compound & space group & system & functional & average volume per atom [Å^3/atom] & observed \\
\hline
α-GeSe & - & - & r2SCAN+rVV10 & 23.7 & volume 22.57 Å³/atom (diffraction) \\
Mg2Ni3As & R-3m & - & PET-OMat-S (machine-learned potential) & 13.8 & - \\
LiSc2OsO6 & P21/c & - & DFT-PBEsol & 10.4 & - \\
Au2Ge3 & P63/mmc & - & DFT-HSE06 & 20.0 & - \\
In4Al3P5As2 & R3m & uniaxial strain ε = +2% along [11-20] & PET-MAD-S 1.6 (machine-learned potential) & 24.3 & - \\
Mo2RhPt & Cmmm & - & DFT-r2SCAN & 14.9 & - \\
Mo4GaTe4Se4 & F-43m & - & PET-OMat-S (machine-learned potential) & 23.8 & volume 23.03 Å³/atom (diffraction) \\
TiCu5 & F-43m & uniaxial strain ε = +1.5% along [110] & EAM (force field) & 13.2 & - \\
SiO2 & P6322 & -1.6% uniaxial strain along [0001] & r2SCAN+D4 & 15.5 & unstrained SiO2 (P3221): volume 12.57 Å³/atom (diffraction) \\
Hg3Zn3SSe5 & P3m1 & +2.4% biaxial strain in the (0001) plane & DFT-r2SCAN & 26.3 & - \\
InAuAs2 & C2/m & +0.8% (001) biaxial strain & DFT-r2SCAN & 22.6 & - \\
K3NiO2 & P42/mnm & -3% (110) biaxial strain & PET-OMat-S (machine-learned potential) & 21.0 & unstrained K3NiO2 (P41212): volume 21.34 Å³/atom (diffraction) \\